Simulation summary

Crystal, Symmetry, System, Method, Remark, Calculated band gap [eV], lab value
(010)-oriented Ge2SiN4 surface, "P21/m, no. 11", 6.0-Å-thick slab, HSE06@PBE, -, 2.59, -
Cu2InScO4, "P-3m1, no. 164", -, HSE06 hybrid DFT, -, 2.09, -
Sb2OS2, "P4/nmm, no. 129", "atomically thin sheet, 1-layer slab", PBE+D3(BJ), -, 0.28, -
K5Cl3Br2, R-3m, "(11-20) surface, 4.5 Å film", AM05, -, 5.04, -
CoNiAs2, "Pmma, no. 51", -, GGA-PBEsol, -, 0.00, -
Pd4Sb4TeSe3, R3, -, r2SCAN meta-GGA, -, 0.00, -
Nb2O5, Pmmn, "(010) surface, 12.9 Å film", HSE06@PBE, -, 3.09, Nb2O5 (phase not stated): band gap 3.4 eV (n-type)
Ca4BiSbO, "I4mm, no. 107", -, HSE06 hybrid DFT, -, 1.51, -
(100)-oriented SrI2 surface, "Pnma, no. 62", 18.9-Å-thick slab, GGA-PBE, -, 3.86, -
alpha-quartz GeO2, "P3221, no. 154", -, HSE06@PBE, -, 4.86, "band gap 6.6 eV (hexagonal, quartz type)"
(010)-oriented TaW2CN2 surface, "Amm2, no. 38", 8.8-Å-thick slab, GGA-PBE, -, 0.00, -
CsRbI2, -, "(11-20) film, about 11 Å thick ({110} on the underlying cubic axes)", r2SCAN meta-GGA, -, 4.09, -
GeSiO4, Cmmm, "(100) surface, 12.3 Å film", HSE03, -, 3.99, -
(010)-oriented monoclinic ZrO2 surface, "P21/c, no. 14", 10.4-Å-thick slab, DFT-LDA, -, 2.06, bulk ZrO2 (P21/c): band gap 5.5 eV
(110)-oriented MgZnO2 surface, "P4/mmm, no. 123", 10.7-Å-thick slab, PBE0@PBE, "doubtful: the step to a band edge, which was taken from another method's bands, may not hold here", 3.65, Mg0.5Zn0.5O (alloy): band gap 4.5 eV (film)
In3AlAsP2Sb, "Ima2, no. 46", -, r2SCAN meta-GGA, -, 0.53, -
SrY2B2O7, "R32, no. 155", -, GGA-PBEsol, -, 3.87, -
Ga4AlAs5, Cm, "(010) surface, 6.1 Å film", AM05, -, 0.37, "Al0.2Ga0.8As (alloy, F-43m): band gap 1.76 eV (film, low temperature, -400 mV bias, photocurrent onset)"
(110)-oriented B1 AgCl surface, -, 9.6-Å-thick slab, HSE06 hybrid DFT, -, 2.42, "bulk AgCl (Fm-3m): band gap 3.25 eV (4.2 K, optical absorption)"
cubic InN, -, -, HSE06 hybrid DFT, -, 0.53, "band gap 0.61 eV (zincblende, direct)"
(11-20)-oriented Pb2SSe surface, "R-3m, no. 166", 8.6-Å-thick slab, HSE03, -, 1.74, "bulk PbS0.5Se0.5 (alloy, Fm-3m): band gap 0.33 eV (300 K)"
(11-20)-oriented CdHgZnS3 surface, "P3m1, no. 156", 4.1-Å-thick slab, HSE06@PBE, -, 2.84, -
Mn3Cu3Sn2, "Amm2, no. 38", -, AM05, -, 0.00, -
corundum-type In2O3, -, -, GLLB-SC, -, 2.95, optical gap 3.7 eV (corundum (α))
(110)-oriented WSiO4 surface, "I41md, no. 109", 4.3-Å-thick slab, GGA-PBEsol, -, 0.63, -
(001)-oriented pyrite-type RuS2 surface, "Pa-3, no. 205", 5.6-Å-thick slab, HSE06 hybrid DFT, -, 2.03, bulk RuS2 (Pa-3): band gap 1.4 eV
CoNi2Al3, P-3m1, -, rev-vdW-DF2, -, 0.00, -
Pd2GaSb, Pmn21, "(100) surface, 5.6 Å film", GGA-PBEsol, -, 0.00, -
MnPS3, -, atomically thin sheet, BLYP, not the ground state, 0.00, -
Ga2Al2BiAs3, Fmm2, -, r2SCAN meta-GGA, -, 0.74, -
K2Ag2SiGeO6, "C2, no. 5", -, PBE0@PBE, -, 3.41, -
(110)-oriented CsCl-type LiAg surface, -, 13.4-Å-thick slab, revPBE, -, 0.00, -